DFT results

marcasite FeS2, biaxially strained by +2% in the (001) plane by GW (G0W0 from PBE) => calculated smallest direct gap 1.021 eV
pyrochlore AgTaO3 (space group Fd-3m), biaxially strained by -1.2% in the (110) plane by DFT (r2SCAN) => volume 13.9 Å³ per atom [measured: unstrained AgTaO3 (R3c): volume = 12.10 Å³/atom (diffraction)]
nitratine (NaNO3) (space group R-3c), biaxially strained by +1.5% in the (0001) plane by DFT (PBEsol) => strain normal to the (0001) plane -1.671 %
NaCl-type SnSe by MACE-MPA-0 (machine-learned potential) => shear modulus (Hill average) 19.92 GPa, Young's modulus (Hill average) 52.46 GPa, elastic constant C11 109.2 GPa, elastic constant C12 16.87 GPa, elastic constant C44 10.43 GPa, Poisson's ratio (Hill average) 0.317 [measured: SnSe (Pnma): Poisson's ratio = 0.37 (ultrasonic pulse echo); SnSe (α, Pnma): shear modulus = 16 GPa, Young's modulus = 39 GPa]
monoclinic Al5In3P2As2Sb4 (space group Cm), biaxially strained by +1.6% in the (010) plane by DFT (PBEsol) => calculated smallest direct gap 0.286 eV
monoclinic Be3ZnO3S (space group Pm) by DFT (PBEsol) => volume 9.9 Å³ per atom
orthorhombic MgZnSeTe (space group Pmm2) by PET-OMat-S (machine-learned potential) => lowest optical phonon at the zone centre (negative if imaginary) 57.39 cm⁻¹
trigonal InGa2N3 (space group P3m1) by PBE0@PBE => calculated band gap 2.32 eV
monoclinic ScAl5N6 (space group C2/m), -1% [010] uniaxial strain by PET-OMat-S+D3(BJ) (machine-learned potential) => energy relative to the unstrained cell 1.383 meV/atom, uniaxial stress, positive in tension -5.035 GPa
Hf2ZrO6 (space group Immm) by DFT (PBE) => density 9.079 g/cm³, mean distance to the nearest neighbour 2.205 Å, lattice constant a 3.607 Å, lattice constant b 5.101 Å, lattice constant c 10.82 Å, mean distance from the Zr site to its 8 nearest neighbours 2.215 Å
rhombohedral HfZr3WC5 (space group R3m), -1.5% [11-20] uniaxial strain by PET-OMAD-S (machine-learned potential) => volume 11.9 Å³ per atom
Bi2Te2Se, 2D slab, strained +2.4% along both in-plane axes by MACE-MPA-0 (machine-learned potential) => energy relative to the unstrained cell 7.811 meV/atom, mean in-plane stress, positive in tension 1.508 N/m